DFT results

DFT-PBEsol predicts that BaSrIn2As2 in Pm has a volume per atom of 30.3 Å3/atom. DFT-PBEsol gives MgAg2Al in Fm-3m a volume per atom of 16.6 Å3/atom. PET-OMAD-S (machine-learned potential) gives HfTiV4H8 in I-4 (pressurized to 16 GPa) a volume per atom of 7.0 Å3/atom. DFT-PBEsol gives FeB in Pnma a volume per atom of 7.7 Å3/atom. Experiment gives FeB (Pnma) a volume of 8.23 Å³/atom (300 K, diffraction). PW91 gives hcp Co (+1.6% (0001) biaxial strain) a volume per atom of 11.0 Å3/atom. Experiment gives unstrained Co (P63/mmc) a volume of 11.07 Å³/atom (diffraction). PBE+D3 gives SnSiO4 in Cmmm (+1.6% uniaxial strain along [100]) a volume per atom of 10.4 Å3/atom. PBE+D3(BJ) gives NaCl-type CdTe (-1.5% (001) biaxial strain) a volume per atom of 26.8 Å3/atom. As measured, unstrained CdTe (F-43m) has a volume of 34.01 Å³/atom (diffraction). PET-OMat-S (machine-learned potential) predicts that ordered PdSi0.25Ge0.75 in R3 has a volume per atom of 15.8 Å3/atom. MACE-MPA-0 (machine-learned potential) gives La2Au4AgAl in R-3m a volume per atom of 22.9 Å3/atom. DFT-PBEsol gives Pb2O3 in Cmcm (+2% uniaxial deformation along [100]) a volume per atom of 15.3 Å3/atom. In experiments on unstrained Pb2O3 (P21/c), the volume is 15.28 Å³/atom (diffraction). revTPSS gives Cu in Fm-3m (+2.4% uniaxial strain along [111]) a volume per atom of 11.4 Å3/atom. When unstrained Cu (Fm-3m) is measured, the volume is 11.81 Å³/atom (diffraction). DFT-PBE predicts that CdMg3SSe3 in R3m has a volume per atom of 26.6 Å3/atom. DFT-PBEsol predicts that Ga2AlAs3 in P63mc has a volume per atom of 22.7 Å3/atom. DFT (r2SCAN) gives AlTaO4 in P-4m2 a volume per atom of 9.8 Å3/atom. Experimentally, AlTaO4 (C2/m) has a volume of 11.73 Å³/atom (diffraction). MACE-MPA-0 (machine-learned potential) gives ordered AlP0.5As0.5 in R3m (+3% (0001) biaxial strain) a volume per atom of 22.8 Å3/atom. DFT-PBE gives ReMoO6 in P4/nmm (-4.5% biaxial strain in the (001) plane) a volume per atom of 15.7 Å3/atom.